Computed values

PET-OMAD-S (machine-learned potential) gives vacancy-ordered double perovskite Cs2TeCl6 in Fm-3m a volume of 31.6 Å³ per atom. Measurements on it find a volume of 31.69 Å³/atom (diffraction). PBE predicts that cubic CdLi₂Cl₄ in Fd3̄m, No. 227 has a bulk modulus of 30 GPa. HSE06@PBE gives a sheet of orthorhombic GeS in Pnma (1 layer) a calculated band gap of 2.32 eV. As measured, GeS (Pnma) has a band gap of 1.6 eV (nanostructure, 60 layers, absorption edge). r2SCAN predicts that monoclinic Pd₄SiGe₃ in Pm, No. 6 (remark: doubtful: it includes the strain energy of another functional's geometry) has an energy of mixing from PdGe and PdSi in the Pnma structure of 4.036 meV/atom.